Computed values

Sc2Fe3Ir [R-3m]
functional: r²SCAN
remark: doubtful
elastic tensor component C44: 83.34 GPa
ν_VRH: 0.268
longitudinal wave speed cL in a polycrystal: 5.524 km/s
vt (polycrystal): 3.110 km/s
Debye temperature from elastic constants: 415.3 K

ordered Zr0.5Ti0.5Zn2 [Pmmm]
functional: PBEsol
ΔHf: -0.2 eV per atom

InCu3O2 [R-3m], external pressure of 5 GPa
functional: BLYP
DOS near EF (about ±0.2 eV): 0.093 states/eV per atom

Ca3ZnO4 [Cmmm], uniaxially strained by -0.8% along [001]
functional: MACE-MPA-0 (machine-learned potential)
energy relative to the unstrained structure: 0.345 meV/atom
tension-positive uniaxial stress: -1.079 GPa

Ca5VO6 [C2/m], -2% uniaxial strain along [010]
functional: MACE-MPA-0 (machine-learned potential)
remark: not the ground state; without LO-TO splitting
highest-frequency Γ mode without LO–TO splitting: 442 cm-1

LiTiRhSn [F-43m]
functional: evGW0@r²SCAN
calculated Eg: 1.5 eV

CeCoSiGe2 [I4mm]
functional: PBEsol
cell volume per atom: 17 Å³ per atom

Fe2AlB2 [Cmmm]
functional: LDA
DOS near EF (about ±0.4 eV): 0.430 states/eV per atom
spin polarisation near the Fermi level: -12.76 %
maximum site-projected spin moment: 1.419 Bohr magnetons
measured: ordered moment 1.4 μB (orthorhombic AlFe2B2 type, for Fe, neutron powder diffraction)

Ca2In2I3Cl3 [Cm]
functional: evGW@r²SCAN
calculated Eg: 5.1 eV

K2PbHfTe4 [P2/m], external pressure of 0.5 GPa
functional: r²SCAN
min. optical phonon freq. at Γ (imag. as negative): 38.21 cm-1

CaNiF6 [R-3]
functional: PBEsol
ε(0): 6

LaPt2GaGe [I4mm]
functional: HSE06
ΔHf: -1.0 eV per atom